Simulation summary

PET-OMat-S (machine-learned potential) gives rock-salt InAs in Fm-3m (+1% biaxial strain in the (001) plane) a lowest optical phonon at the zone centre (negative if imaginary) of 77.14 cm⁻¹.
PET-MAD-S 1.6 (machine-learned potential) gives trigonal MgHg7SSe7 in #156 (at the lattice parameters of MgCd7SSe7) (remark: without LO-TO splitting) a highest zone-center phonon frequency of 306 cm-1.
rSCAN predicts that Al3Zr in P4/mmm (remark: doubtful) has a mean Fermi velocity of 4.559 10⁵ m/s.
DFT (PBEsol) gives orthorhombic LuHfZr2 in #65 (at the lattice parameters of ScHfZr2) an electron-phonon coupling constant λ of 1.192 and an electrons' mean free path at 300 K of 2.068 nm.
DFT (PBEsol) gives tetragonal AlLa2Y in #123 an elastic constant C44 of 33.59 GPa.
r2SCAN meta-GGA predicts that orthorhombic Cs2CaICl3 in #71 has a formation energy of -2.32 eV/atom.
TM gives B1 ZrN a volume of 12.0 Å³/atom. Experimentally, it has a volume of 11.99 Å³/atom (diffraction).
SCAN+rVV10 predicts that Ba2InAlO5 in Imma has a calculated band gap of 2.32 eV.
vdW-DF-cx predicts that tetragonal Li5PS in #123 (uniaxial ε_[001] = +1.6%, ε⊥ = 0) has an energy relative to the unstrained cell of 0.635 meV/atom and a uniaxial stress, positive in tension of 1.114 GPa.
DFT (PBEsol) predicts that rhombohedral Pb5Se4Te in #160 has a formation energy of -0.28 eV/atom.
DFT (PBEsol) predicts that cubic CaSrMgMoO6 in #216 has a volume of 11.9 Å³/atom.
PET-OMat-S (machine-learned potential) gives FeB-type LaSi a formation energy of -0.75 eV/atom. When it is measured, the formation enthalpy is -130 kJ/mol (298 K).
PET-MAD-S 1.6 (machine-learned potential) predicts that rhombohedral Li2Hg2PSb in #160 (-1.5% [1-100] uniaxial strain) has an energy relative to the unstrained cell of 0.693 meV/atom and a uniaxial stress, positive in tension of -0.731 GPa.
SG4 gives trigonal AuAl3P4 in #156 a lowest optical phonon at the zone centre (negative if imaginary) of 46.14 cm⁻¹.
r²SCAN+rVV10 predicts that hexagonal RuGe in #191 has a volume of 16.5 Å³/atom.
HSE06 hybrid DFT gives tetragonal Sn2CuIn in #123 (at the lattice parameters of Ag2CuIn) a lowest optical phonon at the zone centre (negative if imaginary) of 38.24 cm⁻¹.